First-principles data

crystal & space group & system & theory & remark & result & experiment \\
\hline
alpha-SnSe & Pnma & sheet, 1 layer & rev-vdW-DF2 & - & cleavage energy 0.48 J/m2 & - \\
(100) YSc$_{2}$In$_{3}$N$_{6}$ surface & C2/m & 20.9 Å film & DFT-PBE & doubtful: it includes the strain energy of another functional's geometry & surface energy 0.99 J/m2 & - \\
MoReS4 & Pmma & - & PBE+D3(BJ) & - & lattice constant a 12.06 Å; lattice constant b 3.111 Å; lattice constant c 5.443 Å; density 6.674 g/cm³; mean distance to the nearest neighbour 2.388 Å; mean spacing of the layers 6.029 Å & - \\
rutile MgF$_{2}$ & P4$_{2}$/mnm & - & PET-OMat-S (machine-learned potential) & - & volume 11.4 Å³/atom & volume 10.88 Å³/atom (diffraction) \\
LaIrSi$_{3}$ & I4mm & neutral V$_{Si}$ center (5-fold site), 25-atom cell, from the pure elements & DFT-PBE & - & formation energy 1.93 eV & - \\
Li2AgP & P63/mmc & - & DFT-PBEsol & - & density of states within about 0.2 eV of the Fermi level 0.077 states/eV per atom & - \\
TaNbO$_{5}$ & Pm & Mo$_{Ta}$ center, 1 in 4 & DFT-PBEsol & - & substitution energy 3.45 eV & - \\
CdHgSSe & P3m1 & - & MACE-MPA-0+D3(BJ) (machine-learned potential) & - & bulk modulus 49 GPa & - \\